Computed values

Crystal	Symmetry	System	Functional	Remark	Result	experiment
GeO₈SiSn₂	Pmmm, orthorhombic	[100] axis strained uniaxially by -1.6%	PBE	-	longest Si bond length in the first coordination shell 1.986 Å; average lateral strain 0.613 %	-
hafnium molybdenum cobalt silicide HfMoCo₂Si₂	Pmn2₁, orthorhombic	-	r2SCAN+rVV10	-	formation energy per atom -0.66 eV per atom	-
SbScSe₂Te	-	two-dimensional (2D) nanosheet, +2% in-plane biaxial strain	PBE	doubtful	E_vac − E_VBM 6.07 eV	-
AgMo₃ intermetallic	P4/mmm, tetragonal	-	PBEsol	-	formation energy per atom 0.42 eV per atom	-
LaLuO3	P3m1	+1.6% uniaxial strain along [0001], other dimensions held	PBE+D3(BJ)	-	ΔE vs. the undeformed cell 1.785 meV/atom; uniaxial stress (tension positive) 2.305 GPa	-
ε-iron monosilicide	-	-	PBEsol	-	Hill shear modulus 149.3 GPa; polycrystalline Young's modulus (Hill) 371.1 GPa; stiffness matrix element C11 417.6 GPa; stiffness matrix element C12 151.7 GPa; stiffness matrix element C44 161.3 GPa; ν_VRH 0.243	shear modulus 116.5 GPa (ultrasonic interferometry with synchrotron X-rays), Young's modulus 310 GPa, C11 346.3 GPa (single crystal, 6.5 K, ultrasonic pulse-echo), C12 113 GPa (single crystal, 300 K), C44 125.2 GPa (single crystal, 300 K)
AlB₂N₃	Cmc2₁, orthorhombic	(010) biaxial strain, ε_∥ = +1.6%, ε_⊥ = 0	PBE	-	electron band mass 0.91 m_e	-
Ti2Se3Te	P3m1	-	PBE+D3(BJ)	-	total DOS at the Fermi energy 0.498 states/eV per atom	-
Fe₃CoAu₂ intermetallic	P3m1, trigonal	-	SCAN	doubtful: it includes the strain energy of another functional's geometry	formation energy per atom 0.14 eV per atom	-
CuPt-ordered GaInP₂	-	(0001) in-plane biaxial strain of +1.5%	GLLB-SC	-	electron band mass 0.12 m_e	GaInP2 (partially ordered, R3m): electron mass 0.08 m_e (film, from linear shift of interface free-electron to acceptor line in GaAs/GaInP2 heterostructure, magneto-photoluminescence)
Ge₃MgO₄	P4mm, tetragonal	-	LDA	-	average volume per atom 14.0 Å^3/atom	-
Sb2O5	P21/c	-	SCAN	-	hole effective mass m_h* harmonically averaged over directions 1.165 m_e	-
AlAsInP	P3m1, trigonal	(0001) biaxial strain, ε_∥ = +1%, ε_⊥ = 0	PBE0@PBE	-	calculated E_gap 2.50 eV	-
antiperovskite Fe₃GaN	-	-	r2SCAN	-	electronic density of states near the Fermi level (within about 0.2 eV) 0.649 states/eV per atom; near-E_F spin polarization -66.37 %; maximum atom-resolved spin moment 2.188 Bohr magnetons	-
RbGa₃ intermetallic	I-4m2, tetragonal	-	HSE06@PBE	doubtful: the step to a band edge, which was taken from another method's bands, may not hold here	calculated smallest valence-to-conduction band gap at the same k-point 0.539 eV	-
TaWAl₁₀ intermetallic	P312, trigonal	[11-20] axis strained uniaxially by +2.4%	SevenNet-l3i5 (machine-learned potential)	-	ΔE vs. the undeformed cell 2.550 meV/atom; uniaxial stress (tension positive) 2.126 GPa	-
lutetium bismuth aluminum oxide LuBiAl₂O₆	Fm-3m, cubic	pressurized to 6 GPa	PBE+D3(BJ)	-	average volume per atom 9.9 Å^3/atom	-
Ga2NP	P3m1	-	PBE	-	D_calc 4.742 g/cm3; avg. NN distance r_NN 2.090 Å; unit cell dimension a 3.554 Å; c-axis length 5.903 Å; avg. 1NN shell distance (Ga site) 2.089 Å	-
indium gallium aluminum oxide In₂GaAlO₆	R3, rhombohedral	(0001) in-plane biaxial strain of +2%	PBEsol	-	electron band mass 0.21 m_e	-
zincblende zinc sulfide	F-43m, cubic	[110] axis strained uniaxially by -0.5%	HSE06@PBE	-	calculated E_gap 3.14 eV	unstrained ZnS (sphalerite, F-43m): band gap 3.6 eV
InGa2AlP4	Amm2	-2% biaxial strain in the (100) plane	PBEsol	-	lowest zone-centre optic mode frequency (negative when imaginary) 56.70 cm⁻¹	-
Rh3Si2	P-3m1	+1% biaxial strain in the (0001) plane	PBEsol	-	lowest zone-centre optic mode frequency (negative when imaginary) 169.6 cm⁻¹	-
RuCo	Pm-3m	-	PBEsol	without LO-TO splitting	highest phonon wavenumber at q = 0 (without LO–TO splitting) 216 cm⁻¹	-
W4Mo2Ir3Ag3	Pm	-	PET-OMAD-S (machine-learned potential)	-	average volume per atom 15.1 Å^3/atom	-
scandium titanium aluminum oxide Sc₂TiAlO₆	P4/mmm, tetragonal	-	PBE	-	average volume per atom 10.6 Å^3/atom	-
HfNBr	-	sheet, +2% biaxial strain in its plane	PET-OMat-S+D3(BJ) (machine-learned potential)	-	lowest zone-centre optic mode frequency (negative when imaginary) 47.83 cm⁻¹	-
tantalum tungsten molybdenum nitride Ta₄WMo₃N₈	C2/m, monoclinic	(010) in-plane biaxial strain of +1.5%	LDA	-	calculated E_gap 0.00 eV	-
Cs2Pb2Cl3Br3	Pmmm	-	PBEsol	-	unit cell dimension a 5.595 Å; lattice constant b 5.900 Å; c-axis length 11.52 Å; D_calc 4.481 g/cm3; avg. NN distance r_NN 3.087 Å	-
Na2TaNbO6	R-3	-3% uniaxial strain along [0001], other dimensions held	LDA	-	calculated E_gap 2.40 eV	-
CoFe intermetallic	P-6m2, hexagonal	[0001] axis strained uniaxially by -1%	PBE	doubtful	unit cell dimension a 2.469 Å; c-axis length 3.891 Å; D_calc 9.275 g/cm3; avg. NN distance r_NN 2.412 Å; minimum distance from Fe to its nearest neighbors 2.412 Å; longest Fe bond length in the first coordination shell 2.469 Å	unstrained CoFe (wairauite, Pm-3m): density 8.2 g/cm³
gallium aluminum tin oxide Ga₂Al₂SnO₈	C2/m, monoclinic	(001) in-plane biaxial strain of +2%	vdW-DF2	-	electron band mass 0.31 m_e	-
Mg2SnSiN4	C2	at 16 GPa	LDA	-	calculated E_gap 2.87 eV	-